DFT results

Within EAM (force field), Al2Ni3Ti (P-3m1, trigonal) is found to have a volume of 13.7 Å³ per atom.

Within DFT-PBEsol, Sr2MgWO6 (Fm-3m) is found to have a volume of 12.3 Å³ per atom.

Within DFT-PBEsol, L21 InAg2La (-1.5% equibiaxial strain in (110)) is found to have a volume of 22.1 Å³ per atom. In experiments on unstrained InAg2La (Fm-3m), the volume is 22.90 Å³/atom (diffraction).

Within PBE+D3(BJ), Sn2VS2Se4 (Cm, monoclinic) is found to have a volume of 22.5 Å³ per atom.

Within PET-OMAD-S (machine-learned potential), Al5InP6 (Cm, monoclinic) (uniaxial [010] strain of -2%) is found to have a volume of 21.0 Å³ per atom.

BaAgBi (P63/mmc) (at 1 GPa) was studied in DFT-r2SCAN, where its volume equals 32.6 Å³ per atom. In the lab, BaAgBi (P63/mmc) at ambient pressure shows a volume of 32.39 Å³/atom (diffraction).

Within PET-OMat-S (machine-learned potential), MoW5 (Cmmm, orthorhombic) (uniaxial [100] strain of -2%) is found to have a volume of 16.0 Å³ per atom.

Within DFT-PBE, body-centered cubic lanthanum metal is found to have a volume of 37.9 Å³ per atom. Experiment gives La (Fm-3m) a volume of 37.03 Å³/atom (diffraction).

Within MACE-MPA-0+D3(BJ) (machine-learned potential), InSbSe3 (R3m) (+1.5% biaxial strain in the (0001) plane) is found to have a volume of 25.9 Å³ per atom.

Sn4Ge5C (R3m, rhombohedral) was studied in PET-MAD-S 1.6 (machine-learned potential), where its volume equals 25.7 Å³ per atom.

Within DFT-PBE, Sc2Te2Se (I-4m2, tetragonal) is found to have a volume of 30.3 Å³ per atom.

TiZrBa2O6 (P4/mmm, tetragonal) (at 8 gigapascals) was studied in PW91, where its volume equals 13.5 Å³ per atom.

ZnMg2O3 (P-3m1, trigonal) (+0.75% equibiaxial strain in (0001)) was studied in DFT-PBEsol, where its volume equals 9.6 Å³ per atom.

Within MEAM (force field), fcc metallic rhodium (at 5 gigapascals) is found to have a volume of 13.5 Å³ per atom. When Rh (Fm-3m) at ambient pressure is measured, the volume is 13.75 Å³/atom (diffraction).

Within PET-MAD-S 1.6 (machine-learned potential), orthorhombic nickel monogermanide (Pnma, orthorhombic) (uniaxial [001] strain of -1.5%) is found to have a volume of 13.2 Å³ per atom. Experiment gives unstrained NiGe (Pnma) a volume of 13.40 Å³/atom (diffraction).

Cu3Au-type MnNi3 (+0.5% equibiaxial strain in (111)) was studied in MEAM (force field), where its volume equals 11.4 Å³ per atom. In experiments on unstrained MnNi3 (Pm-3m), the volume is 11.60 Å³/atom (diffraction).

Pb2FeNbO6 (P4/mmm) (+1% biaxial strain in the (100) plane) was studied in SevenNet-0 (machine-learned potential), where its volume equals 13.5 Å³ per atom.

Within DFT-PBEsol, Al5NiW2 (P4/mmm, tetragonal) is found to have a volume of 14.3 Å³ per atom.

Within DFT-PBE, PdCs2C2 (P-3m1, trigonal) is found to have a volume of 30.3 Å³ per atom. When it is measured, the volume is 29.02 Å³/atom (diffraction).

WC-type vanadium monocarbide (+2% equibiaxial strain in (0001)) was studied in DFT-r2SCAN, where its volume equals 9.6 Å³ per atom. Measurements on unstrained VC (Fm-3m) find a volume of 9.14 Å³/atom (diffraction).

Within SevenNet-l3i5 (machine-learned potential), scandium orthotantalate (P-4m2, tetragonal) is found to have a volume of 10.8 Å³ per atom.

Within MACE-MPA-0 (machine-learned potential), MgCdZn2Se4 (Cm) is found to have a volume of 26.2 Å³ per atom.

2H-SiC (P63mc) (-0.8% biaxial strain in the (10-10) plane) was studied in DFT-PBEsol, where its volume equals 10.3 Å³ per atom. When unstrained SiC (P63mc) is measured, the volume is 10.34 Å³/atom (diffraction).

Within PET-OMAD-S (machine-learned potential), TaVO5 (P21/m) is found to have a volume of 12.8 Å³ per atom. As measured, TaVO5 (Pnma) has a volume of 16.19 Å³/atom (diffraction).